Simulation summary

CdZnSeTe (space group P3m1, No. 156) | Stillinger-Weber (force field) (remark: without LO-TO splitting) | highest optical phonon frequency at Γ: 298 1/cm
In₂GaPSb₂ (space group I4̄m2, No. 119), -1% axial strain in the [001] direction | r2SCAN (remark: without LO-TO splitting) | highest optical phonon frequency at Γ: 288 1/cm
Sn₂CO₂, isolated sheet, under an in-plane biaxial strain of +3% | PBEsol (remark: without LO-TO splitting) | highest optical phonon frequency at Γ: 641 1/cm
B2 TlCl | PBE (remark: without LO-TO splitting) | highest optical phonon frequency at Γ: 27 1/cm; vs measured: zone-centre TO phonon = 64 cm⁻¹ (far-infrared spectroscopy)
wurtzite AlAs, +1.5% axial strain in the [11̄00] direction | PBE (remark: without LO-TO splitting) | highest optical phonon frequency at Γ: 348 1/cm; vs measured: unstrained AlAs (zinc blende, F-43m): highest zone-centre phonon = 363 cm⁻¹ (Raman)
chromium gallium nitride Cr₃GaN (space group Pm3̄m, No. 221), cell parameters taken from Co₃GaN | PET-OMat-S (machine-learned potential) (remark: without LO-TO splitting) | highest optical phonon frequency at Γ: 732 1/cm
4H-SiC (space group P63mc), -2% uniaxial strain along [0001] | PBEsol (remark: without LO-TO splitting) | highest optical phonon frequency at Γ: 938 1/cm; vs measured: unstrained SiC (3C (zinc blende), F-43m): highest zone-centre phonon = 797.5 cm⁻¹ (292 K, FTIR reflectance)
layered perovskite Sr₂TiO₄, under biaxial strain of +0.75% in the (100) plane | rigid-ion Morse (force field) (remark: without LO-TO splitting) | highest optical phonon frequency at Γ: 698 1/cm; vs measured: unstrained Sr2TiO4 (I4/mmm): highest zone-centre phonon = 578 cm⁻¹ (powder, Raman)
LaScTa2O8 (space group Cm) | MACE-MPA-0 (machine-learned potential) (remark: without LO-TO splitting) | highest optical phonon frequency at Γ: 876 1/cm
Al₂SeS (space group P6̄m2, No. 187) | SevenNet-0+D3(BJ) (machine-learned potential) (remark: without LO-TO splitting) | highest optical phonon frequency at Γ: 512 1/cm
rock salt CsI, under biaxial strain of +3% in the (001) plane | PBE+D3(BJ)+SOC (remark: without LO-TO splitting) | highest optical phonon frequency at Γ: 70 1/cm; vs measured: unstrained CsI (Pm-3m): highest zone-centre phonon = 63.71 cm⁻¹ (measured phonon dispersion)
Fe-Co-Pd-Ni compound FeCoPdNi (space group Pmm2, No. 25) | MACE-MPA-0 (machine-learned potential) (remark: without LO-TO splitting) | highest optical phonon frequency at Γ: 238 1/cm
scandium tantalum oxide ScTaO₄ (space group P4̄m2, No. 115) | PBEsol (remark: without LO-TO splitting) | highest optical phonon frequency at Γ: 682 1/cm
Sc4InN5 (space group R-3m) | PBEsol (remark: without LO-TO splitting) | highest optical phonon frequency at Γ: 639 1/cm
tantalum niobium carbide TaNbC₂ (space group P6̄m2, No. 187), under biaxial strain of -0.8% in the (0001) plane | LDA (remark: without LO-TO splitting) | highest optical phonon frequency at Γ: 697 1/cm
Pd-Ni compound PdNi₂ (space group I4/mmm, No. 139) | PBEsol (remark: without LO-TO splitting) | highest optical phonon frequency at Γ: 260 1/cm
CsAsF₆ (space group R3̄, No. 148), cell parameters taken from CsSbF₆ | PET-OMAD-S (machine-learned potential) (remark: without LO-TO splitting) | highest optical phonon frequency at Γ: 660 1/cm
Ti-W-Al compound TiWAl₆ (space group C2/m, No. 12) | PET-MAD-S 1.6 (machine-learned potential) (remark: without LO-TO splitting) | highest optical phonon frequency at Γ: 380 1/cm
LuTlPI (space group R3m), -1.2% biaxial strain in the (0001) plane | PBE+D3(BJ) (remark: without LO-TO splitting) | highest optical phonon frequency at Γ: 271 1/cm
Sb2Se2Te (space group R-3m) | PBE+D4 (remark: without LO-TO splitting) | highest optical phonon frequency at Γ: 193 1/cm
SiGe3 (space group P-6m2) | GFN1-xTB (tight binding) (remark: without LO-TO splitting) | highest optical phonon frequency at Γ: 369 1/cm
Al4PAs2Sb (space group Pm) | MACE-MPA-0 (machine-learned potential) (remark: without LO-TO splitting) | highest optical phonon frequency at Γ: 382 1/cm
hafnium titanium silicide HfTiSi (space group F4̄3m, No. 216) | PBE (remark: without LO-TO splitting) | highest optical phonon frequency at Γ: 229 1/cm
lithium strontium niobium oxide LiSrNb₂O₆ (space group Cmmm, No. 65) | MACE-MPA-0 (machine-learned potential) (remark: without LO-TO splitting) | highest optical phonon frequency at Γ: 642 1/cm